Compound & Space group & System & Theory & Remark & Result & observed \\
\hline
Cu2BeI4 & I-42m & Zn_Cu defect, 1 of 10 replaced & DFT-r2SCAN & - & a-axis length 6.123 Å; unit-cell parameter c 11.38 Å; average nearest-neighbor distance at the 4-coordinate dopant site 2.893 Å; change in cell volume per atom 2.674 % & - \\
InBi & P4/nmm & P substituting for Bi, 12.5% P & DFT-PBEsol & - & a-axis length 4.855 Å; unit-cell parameter c 4.829 Å; average nearest-neighbor distance at the 4-coordinate dopant site 2.721 Å; change in cell volume per atom -2.503 % & - \\
LaTiPO & P4/nmm & Y substituting for La, 1 in 8 & DFT-r2SCAN & - & a-axis length 4.086 Å; unit-cell parameter c 8.929 Å; average nearest-neighbor distance at the 4-coordinate dopant site 2.242 Å; change in cell volume per atom -1.280 % & - \\
MnLiF4 & P2_1/c & - & DFT-HSE06 & - & a-axis length 5.444 Å; lattice parameter b 4.658 Å; unit-cell parameter c 5.743 Å; ρ_calc 3.429 g/cm³; mean nearest-neighbor separation 1.871 Å; conventional unit-cell parameter β 113.5 ° & - \\
Al2ScLa & P4/mmm & - & DFT-r2SCAN & - & a-axis length 3.586 Å; unit-cell parameter c 7.245 Å & - \\
NiPt3Si4Ge4 & P4/mmm & - & DFT-r2SCAN & - & a-axis length 4.100 Å; unit-cell parameter c 11.66 Å; ρ_calc 8.866 g/cm³; mean nearest-neighbor separation 2.487 Å; average distance from Ni to its 8 nearest neighbors 2.400 Å; average distance from Pt to its 8 nearest neighbors 2.559 Å & - \\
AgYMg4 & Pmma & - & DFT-r2SCAN & - & a-axis length 8.796 Å; lattice parameter b 4.121 Å; unit-cell parameter c 7.688 Å & - \\
Cu3Pd4As & I4/mmm & - & DFT-r2SCAN & - & a-axis length 4.392 Å; unit-cell parameter c 11.33 Å & - \\
Al5AuPtLa & Imm2 & Lu_La defect, 1 of 4 replaced & DFT-r2SCAN & - & a-axis length 4.110 Å; lattice parameter b 7.356 Å; unit-cell parameter c 9.862 Å; average nearest-neighbor distance at the 18-coordinate dopant site 3.450 Å; change in cell volume per atom -1.465 % & - \\
WTiMo2Se8 & Cm & Sb substituting for Se (site 4 of 8), 1 in 16 & r²SCAN+D3(BJ) & - & a-axis length 27.04 Å; lattice parameter b 3.297 Å; unit-cell parameter c 5.782 Å; average nearest-neighbor distance at the 3-coordinate dopant site 2.870 Å; change in cell volume per atom 1.222 % & - \\
InAuTe2 & I-42m & - & DFT-HSE06 & - & a-axis length 8.905 Å; lattice parameter b 8.905 Å; unit-cell parameter c 14.32 Å; ρ_calc 6.634 g/cm³; mean nearest-neighbor separation 2.649 Å; average distance from Te to its 3 nearest neighbors 2.760 Å & - \\
Heusler AlCo2Ti & - & Pb_Al defect, 1 of 8 replaced & DFT-r2SCAN & - & a-axis length 5.848 Å; average nearest-neighbor distance at the 8-coordinate dopant site 2.625 Å; change in cell volume per atom 2.534 % & - \\
CsEuF3 & Pm-3m & - & DFT-PBEsol & - & a-axis length 4.743 Å & a = 4.777 Å (powder) \\
Ag2CaSr & P4/mmm & Y_Sr defect, 1 of 8 replaced & DFT-r2SCAN & - & a-axis length 3.780 Å; unit-cell parameter c 7.514 Å; average nearest-neighbor distance at the 14-coordinate dopant site 3.437 Å; change in cell volume per atom -1.772 % & - \\
TiHf2N2 & C2/m & C_N defect (next to 5 Hf and 1 Ti), 1 of 12 replaced & DFT-r2SCAN & - & a-axis length 10.07 Å; lattice parameter b 4.619 Å; unit-cell parameter c 6.169 Å; average nearest-neighbor distance at the 6-coordinate dopant site 2.235 Å; change in cell volume per atom 0.665 % & - \\
BiKSTe & R3m & P_Te defect, 1 of 7 replaced & DFT-r2SCAN & - & a-axis length 4.312 Å; unit-cell parameter c 23.56 Å; average nearest-neighbor distance at the 3-coordinate dopant site 2.732 Å; change in cell volume per atom -1.101 % & - \\
Al2CuAgTe4 & I-42m & - & DFT-HSE06 & - & a-axis length 6.085 Å; unit-cell parameter c 12.59 Å; ρ_calc 5.244 g/cm³; mean nearest-neighbor separation 2.633 Å; shortest nearest-neighbor distance 2.600 Å & - \\
IrLi3O4 & P-1 & K_Li defect (site 1 of 2), 1 of 18 replaced & DFT-r2SCAN & - & a-axis length 3.113 Å; lattice parameter b 5.221 Å; unit-cell parameter c 5.054 Å; average nearest-neighbor distance at the 6-coordinate dopant site 2.414 Å; change in cell volume per atom 7.805 % & - \\
CrTi2CN2 & Immm & - & DFT-r2SCAN & - & a-axis length 2.995 Å; lattice parameter b 4.220 Å; unit-cell parameter c 8.991 Å; ρ_calc 5.487 g/cm³; mean nearest-neighbor separation 2.097 Å; shortest nearest-neighbor distance 2.090 Å & - \\
wolframite-type NbScO4 & P2/c & vanadium-on-Nb substitution, 25% V doping & DFT-HSE06 & - & a-axis length 4.778 Å; lattice parameter b 5.645 Å; unit-cell parameter c 5.033 Å; average nearest-neighbor distance at the 6-coordinate dopant site 1.905 Å; change in cell volume per atom -2.160 % & - \\
Nb2MnS4Se2 & P3m1 & Zr_Nb defect (site 2 of 2), 1 of 8 replaced & rVV10 & not the ground state & a-axis length 3.416 Å; unit-cell parameter c 18.75 Å; average nearest-neighbor distance at the 6-coordinate dopant site 2.576 Å; change in cell volume per atom 1.357 % & - \\
SnZrS3Se & Cm & - & HSE06+D3 & - & a-axis length 13.71 Å; lattice parameter b 3.682 Å; unit-cell parameter c 6.475 Å; ρ_calc 4.363 g/cm³; mean nearest-neighbor separation 2.568 Å; conventional unit-cell parameter β 116.3 ° & - \\
Sn6Ge5Si & P3m1 & Ga substituting for Ge (site 2 of 5), 1 in 15 & DFT-r2SCAN & - & a-axis length 4.284 Å; unit-cell parameter c 21.55 Å; average nearest-neighbor distance at the 4-coordinate dopant site 2.579 Å; change in cell volume per atom -0.405 % & - \\
chalcopyrite AlAgSe2 & I-42d & - & DFT-PBEsol & - & a-axis length 5.908 Å; unit-cell parameter c 11.04 Å; ρ_calc 5.049 g/cm³; mean nearest-neighbor separation 2.455 Å; average distance from Ag to its 4 nearest neighbors 2.611 Å & a = 5.968, c = 10.77 Å (chalcopyrite, 298 K), density = 5.07 g/cm³ (chalcopyrite, X-ray) \\